Computed values

Zr2MnB4 (Immm) by r²SCAN → V/N 11.3 Å3/atom
In4AlGaP2As4 (Cm) by PBEsol → V/N 25.4 Å3/atom
HfGe3Si2N8 (R3m) by PET-OMat-S (machine-learned potential) → V/N 10.3 Å3/atom
NbMoSi4 (C2/m), P = 4.5 GPa by r2SCAN+D3(BJ) → V/N 13.5 Å3/atom
PbHgSn2Se4 (Pmmm) by r²SCAN → V/N 26.8 Å3/atom
Y4Ir3Pd (P4/mmm) by PBEsol → V/N 19.7 Å3/atom
Pd2Ag2Ga (Fmmm) by r2SCAN-L → V/N 16.0 Å3/atom
zirconium molybdate (ZrMo2O8) (C2/c), uniaxial strain ∥ [100]: -1% by PBEsol → V/N 12.9 Å3/atom; vs observed: unstrained ZrMo2O8 (C2/c): volume 13.00 Å³/atom (diffraction)